CoNi2Sn6 [I4/mmm], -2.4% isotropic strain within the (001) plane by DFT-PBEsol -> lattice parameter a 4.255 Å, cell length c 18.89 Å, volumetric mass density 8.631 g cm⁻³, mean NN distance 2.636 Å, shortest Sn–X distance (X in the first shell) 2.630 Å, maximum first-shell Sn–neighbour separation r_max 3.176 Å
InGaAl2N4 [P3m1], +2% biaxial strain in the (0001) plane by DFT-PBE -> lattice parameter a 3.315 Å, cell length c 10.56 Å, volumetric mass density 4.865 g cm⁻³, mean NN distance 1.953 Å, shortest Al–X distance (X in the first shell) 1.886 Å, maximum first-shell Al–neighbour separation r_max 1.989 Å
In4NSb3 [P-4m2] by DFT-PBEsol -> lattice parameter a 4.332 Å, cell length c 12.22 Å, volumetric mass density 6.072 g cm⁻³, mean NN distance 2.606 Å
ZrSiC2 [Cm] by DFT-PBE -> lattice parameter a 27.21 Å, lattice constant b 3.249 Å, cell length c 5.562 Å, volumetric mass density 4.840 g cm⁻³, mean NN distance 1.993 Å, ∠(a, c) of the conventional cell 90.17 deg
ordered GaP0.25As0.75 [Pmm2] by DFT-PBEsol -> lattice parameter a 3.966 Å, lattice constant b 7.934 Å, cell length c 5.591 Å, volumetric mass density 5.047 g cm⁻³, mean NN distance 2.405 Å
CaZrPd4Bi2 [R-3m], at 2 GPa by DFT-PBEsol -> lattice parameter a 4.745 Å, cell length c 23.71 Å, volumetric mass density 10.51 g cm⁻³, mean NN distance 2.781 Å
ordered W0.5Mo0.5S2 [P-6m2], -3% isotropic strain within the (0001) plane by PBE+D3(BJ) -> lattice parameter a 3.056 Å, cell length c 12.23 Å, volumetric mass density 6.850 g cm⁻³, mean NN distance 2.385 Å, shortest W–X distance (X in the first shell) 2.390 Å, maximum first-shell W–neighbour separation r_max 2.390 Å
MnZn7Ge4O16 [P-1] by PBE+U -> lattice parameter a 5.011 Å, lattice constant b 6.228 Å, cell length c 10.92 Å
Y3TaO7 [Cmcm], -1% isotropic strain within the (001) plane by DFT-PBE -> lattice parameter a 7.380 Å, lattice constant b 10.44 Å, cell length c 7.564 Å, volumetric mass density 6.377 g cm⁻³, mean NN distance 2.096 Å, shortest Y–X distance (X in the first shell) 2.190 Å
Pb3F5Br [Cmc2_1], P = 4.5 GPa by DFT-r2SCAN -> lattice parameter a 4.177 Å, lattice constant b 7.239 Å, cell length c 21.02 Å, volumetric mass density 8.322 g cm⁻³, mean NN distance 2.486 Å
AlBN2 [Imm2], -0.8% uniaxial deformation along [010] by r2SCAN+D3(BJ) -> lattice parameter a 2.667 Å, lattice constant b 24.94 Å, cell length c 4.545 Å, volumetric mass density 2.891 g cm⁻³, mean NN distance 1.622 Å, shortest N–X distance (X in the first shell) 1.471 Å
ordered Mo0.5W0.5Se2 [P-3m1] by r2SCAN+D3(BJ) -> lattice parameter a 3.301 Å, cell length c 26.07 Å, volumetric mass density 8.041 g cm⁻³, mean NN distance 2.528 Å
TaWS4 [P-6m2] by PBE+D3(BJ) -> lattice parameter a 3.228 Å, cell length c 12.03 Å, volumetric mass density 7.543 g cm⁻³, mean NN distance 2.436 Å, shortest S–X distance (X in the first shell) 2.422 Å, maximum first-shell S–neighbour separation r_max 2.450 Å
ordered TlGaSe0.5Te1.5 [Fmm2], +1.5% uniaxial deformation along [100] by DFT-PBEsol -> lattice parameter a 6.759 Å, lattice constant b 11.56 Å, cell length c 11.71 Å, volumetric mass density 7.331 g cm⁻³, mean NN distance 2.765 Å, shortest Tl–X distance (X in the first shell) 3.380 Å
TiSi3C4 [P3m1], -3% uniaxial deformation along [11-20] by DFT (LDA) -> lattice parameter a 3.112 Å, cell length c 10.31 Å, volumetric mass density 3.527 g cm⁻³, mean NN distance 1.876 Å, shortest C–X distance (X in the first shell) 1.855 Å, maximum first-shell C–neighbour separation r_max 2.059 Å
TiNbN2 [R-3m] by DFT-PBE -> lattice parameter a 3.051 Å, cell length c 15.18 Å, volumetric mass density 6.875 g cm⁻³, mean NN distance 2.147 Å
zinc-blende CdSe [F-43m] by DFT-PBE -> lattice parameter a 6.202 Å, volumetric mass density 5.329 g cm⁻³, mean NN distance 2.686 Å; vs experiment: a = 6.05 Å (β (cubic)), density = 5.66 g/cm³ (zinc blende)
NiAs-type MoN [P6_3/mmc], -1% isotropic strain within the (0001) plane by DFT-PBEsol -> lattice parameter a 2.801 Å, cell length c 5.683 Å, volumetric mass density 9.457 g cm⁻³, mean NN distance 2.153 Å, shortest N–X distance (X in the first shell) 2.153 Å, maximum first-shell N–neighbour separation r_max 2.153 Å; vs experiment: unstrained MoN (hexagonal): density = 9.18 g/cm³ (theoretical (full) density)
orthorhombic perovskite BaTiO3 by DFT-PBEsol -> lattice parameter a 3.961 Å, lattice constant b 5.684 Å, cell length c 5.706 Å, volumetric mass density 6.029 g cm⁻³, mean NN distance 2.071 Å, shortest O–X distance (X in the first shell) 1.867 Å; vs experiment: a = 3.981, b = 5.671, c = 5.69 Å (diffraction, on the paper's own axes); BaTiO3 (tetragonal, P4mm): density = 6000 kg/m³
ordered Mg0.5Zn0.5O [Pmmn], +1.2% uniaxial deformation along [001] by DFT-r2SCAN -> lattice parameter a 2.996 Å, lattice constant b 4.213 Å, cell length c 12.13 Å, volumetric mass density 5.277 g cm⁻³, mean NN distance 2.105 Å, shortest O–X distance (X in the first shell) 2.101 Å
CuFeI4 [Cm], -1.5% biaxial strain in the (001) plane by rev-vdW-DF2 -> lattice parameter a 6.974 Å, lattice constant b 3.800 Å, cell length c 13.36 Å, volumetric mass density 5.890 g cm⁻³, mean NN distance 2.714 Å, shortest I–X distance (X in the first shell) 2.655 Å
LaMn2Si2 [I4/mmm], -3% isotropic strain within the (001) plane by DFT-PBEsol -> lattice parameter a 3.847 Å, cell length c 10.87 Å, volumetric mass density 6.293 g cm⁻³, mean NN distance 2.478 Å, shortest La–X distance (X in the first shell) 3.059 Å, maximum first-shell La–neighbour separation r_max 3.330 Å; vs experiment: unstrained LaMn2Si2 (I4/mmm): a = 4.114, c = 10.611 Å (diffraction)
ordered MgIn0.5Ga1.5O4 [R-3m], -1.6% isotropic strain within the (0001) plane by DFT-PBEsol -> lattice parameter a 5.880 Å, cell length c 15.15 Å, volumetric mass density 5.497 g cm⁻³, mean NN distance 1.987 Å, shortest Ga–X distance (X in the first shell) 1.989 Å, maximum first-shell Ga–neighbour separation r_max 2.032 Å
TiAlO3 [R3c] by DFT (LDA) -> lattice parameter a 4.913 Å, cell length c 13.20 Å, volumetric mass density 4.436 g cm⁻³, mean NN distance 1.880 Å